According to PBEsol, a freestanding sheet of TaHgSeS2 has an ionization energy of 6.07 eV.
According to rev-vdW-DF2, tin zinc sulfide (SnZnS2) (space group Pm) (-1.5% biaxial strain in the (010) plane) has a computed band gap of 0.00 eV.
According to PBE0@PBE, monoclinic zirconia (+3% biaxial strain in the (001) plane) has a computed band gap of 6.14 eV. As measured, unstrained ZrO2 (monoclinic, P21/c) has a band gap of 5.83 eV (direct).
According to r2SCAN, LaTiO3 (space group P3m1) has a density of states at the Fermi level of 0.369 states/eV per atom, a spin polarisation near the Fermi level of 100 % and a largest spin moment on one atom of 0.696 μB. In experiments on LaTiO3 (orthorhombic distorted perovskite, Pnma), the ordered moment is 0.45 μB (for Ti).
At the PBE level, Sr3SiSe (space group P3m1) (at 4 GPa) shows a lowest optical phonon at the zone centre (negative if imaginary) of 64.91 cm⁻¹.
At the PBEsol level, titanium platinum nickel silicide (TiPtNi2Si4) (space group Pm) shows a shortest distance from Ni to its first shell of neighbours of 2.311 Å and a longest distance from Ni to its first shell of neighbours of 2.452 Å.
According to MACE-MPA-0 (machine-learned potential), indium oxide (space group P3_121) (+1% biaxial strain in the (11-20) plane) has an energy relative to the unstrained cell of 1.797 meV/atom and a mean in-plane stress, positive in tension of 2.225 GPa.
At the PBE level, MgMnTe2 (space group P-4m2) (+2.4% uniaxial strain along [001], other dimensions held) shows a mean distance to the nearest neighbour of 2.769 Å, a shortest distance from Te to its first shell of neighbours of 2.747 Å and a longest distance from Te to its first shell of neighbours of 2.835 Å.
According to PBE, the Mn-Fe-Pd compound MnFePd2 (space group I-4m2) has a net magnetic moment of 0.16 μB/atom.
According to PBE, GeSiO4 (space group C2) (+1.5% biaxial strain in the (001) plane) has a computed smallest direct gap of 4.307 eV.
According to LDA, ordered Zr0.5Ti0.5Si (space group Pmn2_1) (-3% uniaxial strain along [010]) (remark: doubtful: the average over energy may be far from the value at the Fermi level itself, and can even change the other way) has a density of states within about 0.2 eV of the Fermi level of 0.296 states/eV per atom.
At the LDA level, Ga3AlP4 (space group Cm) shows a mean distance from the P site to its 4 nearest neighbours of 2.338 Å.
According to PBEsol, Pt3Zn3Sn2 (space group Pmm2) (-1% biaxial strain in the (010) plane) has a density of states within about 0.2 eV of the Fermi level of 0.341 states/eV per atom and a mean in-plane stress, positive in tension of -1.720 GPa.
According to GW (G0W0 from PBE), GaAlN2 (space group P3m1) has a computed smallest direct gap of 4.063 eV.
At the PET-MAD-S 1.6+D3(BJ) (machine-learned potential) level, GaLiSiO4 (space group C2/m) (at 8 GPa) shows a volume of 8.8 Å³/atom. When GaLiSiO4 (R3) at ambient pressure is measured, the volume is 11.64 Å³/atom (diffraction).
At the PBEsol level, barium zirconium ruthenium oxide (Ba2ZrRuO6) (space group Fm-3m) shows a density of 6.940 g/cm³, a mean distance to the nearest neighbour of 2.175 Å, a lattice constant a of 8.137 Å and a mean distance from the Zr site to its 6 nearest neighbours of 2.081 Å.
According to r2SCAN, hafnium vanadium nitride (HfVN2) (space group P-6m2) (+2.4% biaxial strain in the (0001) plane) has a density of states within about 0.2 eV of the Fermi level of 0.583 states/eV per atom, a mean Fermi velocity of 2.982 10⁵ m/s, an energy relative to the unstrained cell of 20.39 meV/atom and a mean in-plane stress, positive in tension of 13.24 GPa.
At the LDA level, the Ru-Ni-Al compound Ru2NiAl3 (space group Pmmm) shows a density of states within about 0.4 eV of the Fermi level of 0.371 states/eV per atom.
According to PBEsol, indium monosulfide (space group Fm-3m) (at 1 GPa) has a volume of 21.4 Å³/atom. Measurements on InS (Pnnm) at ambient pressure find a volume of 23.29 Å³/atom (diffraction).
According to r2SCAN, ordered Zr0.5Ti0.5O2 (space group I-4m2) (+2% biaxial strain in the (001) plane, other dimensions held) (remark: without LO-TO splitting) has a highest zone-center phonon frequency of 607 cm-1. Measurements on unstrained Zr0.5Ti0.5O2 (alloy, Pbcn) find a highest zone-centre phonon of 799 cm⁻¹ (Raman spectroscopy).
According to HSE06@PBE, Hf2Sn2S7Se (space group Cm) has a computed band gap of 0.92 eV.
At the r2SCAN level, BaNi2AsSb (space group I4mm) (remark: doubtful: it includes the strain energy of another functional's geometry) shows a formation energy of -0.63 eV/atom.
According to AM05, Ru2AlO4 (space group Fd-3m) (on the lattice of Fe2AlO4) has a net magnetic moment of 0.15 μB/atom.
According to PBEsol, Ag5PS4Cl2 (space group Amm2) (+0.8% biaxial strain in the (010) plane) has a computed band gap of 1.16 eV. In experiments on unstrained Ag5PS4Cl2 (Amm2), the band gap is 2.71 eV (powder, UV-vis-NIR diffuse reflectance).